MnCoFe4Pt2Pd2Ni2 [Pm] was studied in r2SCAN, where its V/N equals 13 A^3/atom.
Cd3HgS4 [Amm2] was studied in MS2, where its V/N equals 26 A^3/atom.
Within PBEsol, HfCo4Ge6 [I-42m] is found to have a V/N of 14 A^3/atom.
Y3Ru2Zn [P4/mmm] was studied in r2SCAN, where its V/N equals 21 A^3/atom.
In the lab, PdHg (P4/mmm) shows a volume of 16.95 Å³/atom (diffraction). Within r2SCAN, PdHg [P213] is found to have a V/N of 18 A^3/atom.
Y5AsSb4 [I4/mmm] was studied in r2SCAN, where its V/N equals 29 A^3/atom.
Within r2SCAN, InSbS2 [R-3m] is found to have a V/N of 25 A^3/atom.
ScBi2S4Cl [C2/m] was studied in HSE06, where its V/N equals 25 A^3/atom.